Simulation summary

In experiments on V2O5 (Pmmn), the highest zone-centre phonon is 992 cm⁻¹ (Raman spectroscopy). According to GGA-PBEsol, B-V2O5 in C2/c (remark: without LO-TO splitting) has a highest-frequency Γ mode without LO–TO splitting of 944 1/cm.
According to r²SCAN, Co<sub>3</sub>IrSb<sub>4</sub>TeSe<sub>3</sub> in R3 (remark: doubtful) has an average electron effective mass of 0.53 m_e.
At the GGA-PBEsol level, WRu3Co2 in P-6m2 shows a K<sub>0</sub> of 295 GPa.
According to r²SCAN, ZrTiZnIn in P4mm has a room-temperature resistivity of 51.4 μΩ cm.
At the SevenNet-l3i5 (machine-learned potential) level, Nb<sub>6</sub>C<sub>2</sub>ON<sub>3</sub> in Cm (-2.4% biaxial strain parallel to (001)) shows a volume per atom of 11.6 A^3/atom.
According to GGA-PBEsol, Zr3MoRu2 in P4/mmm has a volume per atom of 17.3 A^3/atom.
At the r2SCAN+rVV10 level, Bi2GeSb2Te7 in P-3m1 shows a lowest q = 0 optical phonon frequency ν<sub>opt</sub> (minus sign if imaginary) of 13.99 1/cm.
According to r2SCAN+D3(BJ), Ag<sub>3</sub>InAl<sub>2</sub>Se<sub>6</sub> in I-4 has a ΔH<sub>f</sub> of -0.64 eV/atom.